Simulation summary

When V2Fe (P-3m1, #164) is calculated with PBEsol+DMFT, the theoretical bandgap energy is 0.0 eV.
We ran HSE06+D3(BJ) on sulfuric acid (C2/c, #15) (at a pressure of 1.5 GPa) and found that its theoretical bandgap energy is 8.6 eV.
We ran B3PW91 on LiLuTe2 (R-3m) and found that its theoretical bandgap energy is 2.1 eV.
We ran PBEsol on Sn2PbS2I2 (C2/m, #12) and found that its theoretical bandgap energy is 1.0 eV.
We ran vdW-DF2 on Sc4HfTaCo6 (I4/mmm) and found that its theoretical bandgap energy is 0.0 eV.
We ran HSE06+D3(BJ) on Pd5SnSe2 (I4/mmm, #139) ((001) biaxial strain, ε = -1.5%) and found that its theoretical bandgap energy is 0.0 eV.
When CaAg2SiS4 (I222, #23) is calculated with optB86b-vdW, the theoretical bandgap energy is 0.4 eV.
When 4H-silicon carbide (uniaxially strained by +2.4% along [11-20]) is calculated with ωB97X, the theoretical bandgap energy is 7.9 eV. As measured, unstrained SiC (4H, P63mc) has a band gap of 3.27 eV (298 K).
When RbTlI2O6 (Pm, #6) is calculated with HSE06, the theoretical bandgap energy is 4.1 eV.
We ran B1WC on MgCdZn4Se4STe (P1, #1) and found that its theoretical bandgap energy is 2.4 eV.
We ran PBEsol on HfLuB4 (Pmmm, #47) (keeping the HfZrB4 lattice) and found that its theoretical bandgap energy is 0.0 eV.
We ran evGW0@r²SCAN on B3As2Sb (I-4m2, #119) ((001) biaxial strain, ε = +2%) and found that its theoretical bandgap energy is 1.2 eV.
When digallium tritelluride (R-3m, #166) is calculated with HSE06, the theoretical bandgap energy is 0.0 eV. As measured, Ga2Te3 (defect zincblende, F-43m) has a band gap of 1.35 eV.
We ran r2SCAN on B3 beryllium telluride (uniaxially strained by -1.5% along [110]) and found that its theoretical bandgap energy is 2.2 eV. Measurements on unstrained BeTe (zincblende, F-43m) find a band gap of 2.7 eV.
We ran HSE06 on TaTi3CN3 (P4mm, #99) and found that its theoretical bandgap energy is 0.0 eV.
We ran HSE06 on HgCdTe2 (Cm, #8) and found that its theoretical bandgap energy is 0.7 eV.